| Crystal | Symmetry | Case | experimental value | Theory | Result |
|---|---|---|---|---|---|
| ordered Ge0.5Si0.5C | P-4m2 | under 2.5 GPa | - | r²SCAN | lattice parameter a 3.144 Å; lattice parameter c 4.439 Å; mass density 4.719 g/cm3; average distance from each atom to its closest neighbor 1.907 Å; min. Ge–1NN distance 1.961 Å; longest Ge–X distance (X = first-shell neighbor) 1.961 Å |
| Y6AlGaSe4 | C2/m | (001) in-plane biaxial strain of +0.5% | - | r²SCAN | lattice parameter a 7.119 Å; unit-cell parameter b 12.82 Å; lattice parameter c 7.067 Å; mass density 5.231 g/cm3; average distance from each atom to its closest neighbor 2.906 Å; min. Al–1NN distance 2.936 Å |
| YCuSnSe2S | Cc | +1.2% biaxial strain in the (100) plane | - | r²SCAN | lattice parameter a 4.076 Å; unit-cell parameter b 13.35 Å; lattice parameter c 10.76 Å; mass density 5.233 g/cm3; average distance from each atom to its closest neighbor 2.491 Å; min. Cu–1NN distance 2.311 Å |
| SnSi7 | P3m1 | -0.8% uniaxial strain along [1-100] | - | r²SCAN | lattice parameter a 3.902 Å; lattice parameter c 13.05 Å; mass density 3.027 g/cm3; average distance from each atom to its closest neighbor 2.384 Å; min. Si–1NN distance 2.349 Å; longest Si–X distance (X = first-shell neighbor) 2.595 Å |
| Ti2Sn3S4Se6 | P3m1 | - | - | rVV10 | lattice parameter a 3.734 Å; lattice parameter c 29.89 Å; mass density 4.849 g/cm3; average distance from each atom to its closest neighbor 2.636 Å |
| ordered Mg0.5Zn0.5O | P4/mmm | under 15 GPa | - | r²SCAN | lattice parameter a 2.929 Å; lattice parameter c 4.138 Å; mass density 5.692 g/cm3; average distance from each atom to its closest neighbor 2.069 Å; min. O–1NN distance 2.069 Å; longest O–X distance (X = first-shell neighbor) 2.071 Å |
| Ta2AuZn | Cmm2 | - | - | r²SCAN | lattice parameter a 3.652 Å; unit-cell parameter b 4.299 Å; lattice parameter c 8.550 Å; mass density 15.44 g/cm3; average distance from each atom to its closest neighbor 2.755 Å |
| Hf3S2Se3Te | P3m1 | - | - | r2SCAN+D3(BJ) | lattice parameter a 3.739 Å; lattice parameter c 18.65 Å; mass density 7.088 g/cm3; average distance from each atom to its closest neighbor 2.634 Å; min. S–1NN distance 2.552 Å; longest S–X distance (X = first-shell neighbor) 2.555 Å |
| SnGe5Si2 | Amm2 | - | - | r²SCAN | lattice parameter a 4.042 Å; unit-cell parameter b 8.116 Å; lattice parameter c 11.47 Å; mass density 4.747 g/cm3; average distance from each atom to its closest neighbor 2.455 Å |
| Mg3RhGa2 | Immm | - | - | r²SCAN | lattice parameter a 3.265 Å; unit-cell parameter b 4.369 Å; lattice parameter c 15.02 Å; mass density 4.888 g/cm3; average distance from each atom to its closest neighbor 2.646 Å; min. Rh–1NN distance 2.524 Å |
| ordered Sc0.5Ga0.5N | R-3m | - | - | r²SCAN | lattice parameter a 3.119 Å; lattice parameter c 14.87 Å; mass density 5.676 g/cm3; average distance from each atom to its closest neighbor 2.171 Å; min. Ga–1NN distance 2.155 Å; longest Ga–X distance (X = first-shell neighbor) 2.155 Å |
| WC-type ruthenium monoboride | - | - | a = 2.851, c = 2.855 Å (experimental value quoted from the source's ref. 10) | r²SCAN | lattice parameter a 2.859 Å; lattice parameter c 2.847 Å; mass density 9.216 g/cm3; average distance from each atom to its closest neighbor 2.180 Å; closest interatomic contact involving ruthenium 2.180 Å |
| NbTi3C2Si2 | Pmm2 | - | - | r²SCAN | lattice parameter a 2.998 Å; unit-cell parameter b 5.684 Å; lattice parameter c 6.491 Å; mass density 4.755 g/cm3; average distance from each atom to its closest neighbor 2.277 Å |
| NiB4 | R-3m | - | - | r²SCAN | lattice parameter a 2.903 Å; lattice parameter c 14.95 Å; mass density 4.654 g/cm3; average distance from each atom to its closest neighbor 1.754 Å |
| HfPtPd2 | P4/mmm | - | - | r²SCAN | lattice parameter a 3.970 Å; lattice parameter c 4.029 Å; mass density 15.34 g/cm3; average distance from each atom to its closest neighbor 2.807 Å |
| BaPtBiO6 | P312 | - | - | r²SCAN | lattice parameter a 5.445 Å; lattice parameter c 5.763 Å; mass density 7.152 g/cm3; average distance from each atom to its closest neighbor 2.069 Å |